Calculated properties

Task: estimate the DFT-HSE06 result for monoclinic Ca2 N3 Nb1 (#15).
Answer: computed bandgap 2.06 eV

Task: estimate the rev-vdW-DF2 result for monoclinic Cd1 Na1 Te2 Tl1 (#12).
Answer: computed max. energy gap near E_F 0.973 eV and computed HOMO-LUMO gap 0.973 eV

Q: What does DD-r2SCANH give for orthorhombic Ca1 O6 Pb1 Sn2 (#38)?
A: The computed max. energy gap near E_F is 4.197 eV and the computed HOMO-LUMO gap is 4.197 eV.

Task: estimate the DFT-HSE06 result for a (0001) film of Ag4Cu (about 11 Å thick ({111} on the underlying cubic axes), with Li for the outermost Ag) (remark: doubtful).
Answer: electron work function 3.63 eV

Q: What does r2SCAN-L give for a neutral S-on-Ag antisite in AgFeS2 (I-42d) (40-atom cell) (remark: doubtful)?
A: The computed max. energy gap near E_F is 0.219 eV.
In experiments on AgFeS2 (I-42d), the band gap is 0.88 eV (nanostructure, optical measurements on nanowire ensembles).

Task: estimate the r2SCAN+D3(BJ) result for an erbium substitutional on hafnium in 1T-HfS₂ (#164) (substituted fraction x = 1/9) (remark: doubtful).
Answer: computed max. energy gap near E_F 1.200 eV
When undoped HfS2 (P-3m1) is measured, the band gap is 2.0 eV (indirect).

Task: estimate the DFT-r2SCAN result for a neutral yttrium vacancy in L12 YPd₃ (supercell of 32 atoms).
Answer: average DOS within approximately ±0.4 eV of the Fermi level 0.688 states/eV per atom

Q: What does HSE12s give for a (101) surface slab of Fe1 Pd1 Pt4 (about 11 Å thick, with gold in place of the outermost platinum)?
A: The net magnetic moment μ is 0.82 μ_B/atom.

Task: estimate the PET-OMAD-S (machine-learned potential) result for a neutral hafnium vacancy (site 3 of 3) in monoclinic C3 Hf5 Sn2 (#12) (30-atom supercell, elemental reference states).
Answer: formation enthalpy 4.70 eV

Q: What does DFT-PBEsol give for orthorhombic Al2 Ga1 Pt3 Zr3 (#38)?
A: The D_calc is 10.45 g/cm^3, the mean nearest-neighbour (NN) spacing is 2.663 Å, the lattice parameter a is 3.597 Å, the unit-cell edge length b is 12.21 Å, the c is 7.109 Å and the mean bond length at the Ga site for 4-fold coordination is 2.647 Å.

Task: estimate the SevenNet-l3i5 (machine-learned potential) result for a neutral Sb vacancy (6-fold site) in Ba2HgSb2 (Cmc21) (30-atom cell, from the pure elements).
Answer: formation enthalpy 1.04 eV

Task: estimate the r2SCAN+SOC result for a (112̄0)-oriented rhombohedral Ag1 Ir1 La2 surface (#166) (thickness t = 8.4 Å).
Answer: electron work function 3.20 eV

Task: estimate the SG4 result for the (11-20) surface of CdZn2S2Te (P3m1) (8.1 Å film) (remark: doubtful: it includes the strain energy of another functional's geometry).
Answer: surface energy 0.27 J/m^2

Task: estimate the MS1 result for a zinc substitutional on titanium in β-Ti₃Au (substituted fraction x = 1/24) (remark: doubtful: it includes the strain energy of another functional's geometry).
Answer: substitutional energy 0.87 eV

Q: What does DFT-HSE06 give for a (112̄0)-oriented rhombohedral La2 Zn2 Zr3 surface (#160) (thickness t = 12.7 Å)?
A: The computed bandgap is 0.00 eV.

Task: estimate the DFT-r2SCAN result for the (010) surface of SrPt2InSb (P21/m) (6.8 Å film).
Answer: mean nearest-neighbour (NN) spacing 2.759 Å, geometric slab thickness excluding atomic radii 5.010 Å and shortest interatomic contact 2.576 Å

Q: What does MS-B86bl give for an yttrium substitutional on strontium in tetragonal Mg1 Pt2 Sr1 Zn1 (#119) (substituted fraction x = 1/5) (remark: doubtful: it includes the strain energy of another functional's geometry)?
A: The substitutional energy is -0.70 eV.

Task: estimate the MS-PBEl result for a neutral silver vacancy in cubic Ag1 Cu4 Sn1 (#216) (supercell of 24 atoms).
Answer: average DOS within approximately ±0.4 eV of the Fermi level 0.395 states/eV per atom

Q: What does DFT-r2SCAN give for a (001)-oriented orthorhombic Cr1 Hf2 N3 surface (#71) (thickness t = 18.4 Å)?
A: The net magnetic moment μ is 0.50 μ_B/atom.

Task: estimate the DFT-HSE06 result for a (010)-oriented orthorhombic Au6 Bi1 Sn3 surface (#36) (thickness t = 10.8 Å).
Answer: electron work function 4.41 eV

Task: estimate the MS0 result for an atomically thin sheet of trigonal Cl1 I1 Pb1 (#156) (4-layer) (remark: doubtful).
Answer: valence band maximum below the vacuum level 6.28 eV

Task: estimate the DFT-PBEsol result for monoclinic Ni1 Ru3 W1 (#8).
Answer: ΔH_f 0.03 eV atom⁻¹

Q: What does DFT-PBEsol give for monoclinic Al11 Ga4 Ge1 Sb16 (#5)?
A: The computed max. energy gap near E_F is 0.285 eV and the computed HOMO-LUMO gap is 0.000 eV.

Task: estimate the DFT-r2SCAN result for a potassium substitutional on barium in monoclinic Ba1 F5 La1 (#15) (substituted fraction x = 1/6).
Answer: total spin magnetic moment of the cell 1 Bohr magnetons and highest spin moment of any atom 0.064 Bohr magnetons

Q: What does DFT (LDA) give for monoclinic Br2 Cl1 H1 K2 Rb2 (#10)?
A: The computed bandgap is 3.32 eV.

Task: estimate the DFT-r2SCAN result for a neutral hafnium vacancy (next to 2 Hf and 7 Ir) in orthorhombic Cu1 Hf4 Ir3 (#25) (supercell of 32 atoms).
Answer: average DOS within approximately ±0.4 eV of the Fermi level 0.569 states/eV per atom

Task: estimate the rVV10 result for a cadmium substitutional on silver in orthorhombic Ag1 S2 (#69) (substituted fraction x = 1/10).
Answer: average DOS within approximately ±0.4 eV of the Fermi level 0.228 states/eV per atom

Q: What does DFT-r2SCAN give for a (010)-oriented orthorhombic Mg1 Pb2 S1 Se2 surface (#44) (thickness t = 11.8 Å)?
A: The surface energy is 0.15 J/m^2.

Q: What does r2SCAN+SOC give for Mg substituting for Ag in ScAgZn2 (F-43m) (1 in 8)?
A: The average DOS within approximately ±0.4 eV of the Fermi level is 0.367 states/eV per atom.

Q: What does DFT-r2SCAN give for a (110)-oriented cubic H1 Hf1 N1 surface (#216) (thickness t = 7.0 Å)?
A: The surface energy is 1.59 J/m^2.

Task: estimate the TM result for a manganese substitutional on silver (site 1 of 2) in tetragonal Ag2 Ga1 Se4 Sn1 (#82) (substituted fraction x = 1/10) (remark: doubtful: it includes the strain energy of another functional's geometry).
Answer: substitutional energy -0.69 eV

Q: What does DFT-PBEsol give for Ni3Au2In2 (R-3m)?
A: The elastic stiffness c33 is 186.9 GPa, the elastic stiffness c44 is 23.25 GPa and the ν_VRH is 0.400.